Calculated properties

## Fe$_{5}$Co$_{3}$B$_{4}$ (No. 8), manganese on the iron site (Mn$_\text{Fe}$) (site 4 of 5), 1 in 15
r²SCAN results
electronic density of states near the Fermi level (within about 0.4 eV): 0.531 states/eV per atom
spin polarization ratio near the Fermi energy: -50.21 %
net spin magnetisation per cell: 47.73 μB
maximum site-projected spin moment: 2.745 μB

## V$_{5}$Al$_{2}$C$_{3}$ (No. 166)
PBEsol results
electronic density of states near the Fermi level (within about 0.4 eV): 0.504 states/eV per atom

## Mg$_{3}$HgS$_{4}$ (No. 65), neutral sulfur vacancy (V$_\text{S}$) (next to 1 Hg and 5 Mg), 32-atom cell, from the pure elements
PET-OMat-S+D3(BJ) (machine-learned potential) results
ΔE$_{f}$: 1.80 eV

## Hf$_{2}$Rh$_{2}$In(100) (No. 127), 7.5 Å film
r²SCAN results
surface energy per unit area: 1.87 J/m²

## TiSnSe4 (P-3m1), Ta substituting for Ti, 1 in 6
v2-sregTM results
calculated occupied-unoccupied gap: 0.000 eV

## VSe2, I substituting for Se in a sheet, 1 in 24
PBEsol results
remark: doubtful: the moment doesn't fit the electron count, so bands are partly filled on this k-mesh
calculated occupied-unoccupied gap: 0.000 eV

## MgAg$_{2}$Zn (No. 225)
PBEsol results
atomic volume: 16.2 Å^3/atom
measured: volume 16.78 Å³/atom (diffraction)

## GaAl$_{2}$N$_{3}$ (No. 9)
r²SCAN results
median optical transition energy E$_{med}$: 8.890 eV

## Al$_{2}$AsSb (No. 156)
PBEsol results
bulk modulus B: 61 GPa

## Y2NiSi2 (C2/m)
LDA results
remark: doubtful: it includes the strain energy of another functional's geometry
formation energy per atom: -0.90 eV atom⁻¹

## SrCa2O3 (P-3m1), (10-10) surface, 12.0 Å film
TPSS results
IP: 2.73 eV

## MgTi$_{3}$Co$_{4}$ (No. 166), neutral titanium vacancy (V$_\text{Ti}$) (8-fold site), 32-atom cell
PBEsol results
mean outward relaxation of the nearest neighbours around the defect: 0.029 Å
largest atomic shift in the host crystal: 0.097 Å

## SrPt$_{2}$CuGa(100) (No. 119), 8.3 Å film
HSE06 results
remark: doubtful: it includes the strain energy of another functional's geometry
surface energy per unit area: 1.04 J/m²

## Mg$_{5}$Rh$_{6}$P (No. 12), nickel on the rhodium site (Ni$_\text{Rh}$) (13-fold site), 1 in 12
PBEsol results
electronic density of states near the Fermi level (within about 0.4 eV): 0.352 states/eV per atom

## RbCl$_{2}$ (No. 139), neutral interstitial argon atom (Ar$_\text{i}$), 30-atom cell, Rb-rich
MACE-MPA-0 (machine-learned potential) results
ΔE$_{f}$: 0.40 eV

## ZrTiSnS$_{6}$ (No. 146), 2D sheet, 2 layers
HISS results
remark: doubtful: the cells may differ in a second way, such as a distortion that only some of them made, so their differences needn't come from the stated change
IP: 7.56 eV